When AgInSe2 (I-42d) is measured, the band gap is 1.19 eV (optical transmission edge). SOGGA gives chalcopyrite AgInSe2 (I-42d, No. 122) a calculated bandgap energy of 0.00 eV.
RS-DDH gives Mg2WTeO8 (P2, No. 3) a calculated bandgap energy of 5.19 eV.
hybrid DFT (HSE06) gives a (110) film of Sr3CaZn2 (about 8 Å thick) a calculated bandgap energy of 0.00 eV.
HISS predicts that PrMnSi (P4/nmm, No. 129) has a calculated bandgap energy of 0.00 eV.
DFT-PBEsol predicts that Hf3C2N (P-3m1) has a calculated bandgap energy of 0.00 eV.
HISS predicts that a (100) slab of YFe4As2 (P4_2/mnm, No. 136) (10.7-Å-thick slab) has a calculated bandgap energy of 0.00 eV.
hybrid DFT (HSE06) predicts that a (010) slab of YScMn2CSi2 (Cm, No. 8) (7.4-Å-thick slab) has a calculated bandgap energy of 0.00 eV.
hybrid DFT (HSE06) gives a slab cut parallel to the (001) plane of RhAsTe (around 12 angstroms thick, outermost arsenic swapped out for phosphorus) a calculated bandgap energy of 0.51 eV.
GW (G0W0@r²SCAN) predicts that HfZr2SnO8 (P-42m, No. 111) has a calculated bandgap energy of 5.63 eV.
In experiments on NiPSe3 (C2/m), the optical gap is 1.2 eV. r²SCAN+D3(BJ) predicts that NiPSe3 (R-3, No. 148) (remark: not the ground state) has a calculated bandgap energy of 0.43 eV.
hybrid DFT (HSE06) gives a (100) slab of In2AlAs3 (C2, No. 5) (6.3-Å-thick slab) a calculated bandgap energy of 0.93 eV.
HISS gives a (001) slab of Hf3Ti2N5 (I4/mmm, No. 139) (11.0-Å-thick slab) a calculated bandgap energy of 0.00 eV.
hybrid DFT (HSE06) gives Nb5CrW4 (Cm) a calculated bandgap energy of 0.00 eV.
hybrid DFT (HSE06) predicts that Sc3MgO (Pm-3m, No. 221) has a calculated bandgap energy of 0.00 eV.
When bulk Rb2ZrCl4Br2 (alloy, Fm-3m) is measured, the optical gap is 3.78 eV (optical band gap). DFT (LDA) predicts that a (010) slab of Rb2ZrCl4Br2 (C2/m, No. 12) (7.2-Å-thick slab) has a calculated bandgap energy of 3.25 eV.
hybrid DFT (HSE06) gives a (10-10) slab of Y6RuGa2 (P-62m, No. 189) (20.0-Å-thick slab) a calculated bandgap energy of 0.00 eV.
M11-L gives AgLaO2 (R-3m, No. 166) a calculated bandgap energy of 3.09 eV.
DFT-PBEsol gives a (100) slab of Ga2Sn2Bi (P4/mbm, No. 127) (4.3-Å-thick slab) a calculated bandgap energy of 0.00 eV.
BEEF-vdW gives a (100) slab of In5Ge (Cmmm, No. 65) (10.6-Å-thick slab) a calculated bandgap energy of 0.00 eV.
hybrid DFT (HSE06) predicts that KMnF4 (P21/c) has a calculated bandgap energy of 4.09 eV.
hybrid DFT (HSE06) predicts that a (10-10) slab of MnAl5 (P-62m, No. 189) (4.0-Å-thick slab) has a calculated bandgap energy of 0.00 eV.
sX-LDA predicts that InHBr (C2/m, No. 12) has a calculated bandgap energy of 2.12 eV.
DFT (LDA) predicts that a (11-20) slab of NiSnBi (R-3m, No. 166) (6.4-Å-thick slab) has a calculated bandgap energy of 0.00 eV.
hybrid DFT (HSE06) gives a (11-20) slab of Al2BP2As (P3m1, No. 156) (7.4-Å-thick slab) a calculated bandgap energy of 1.60 eV.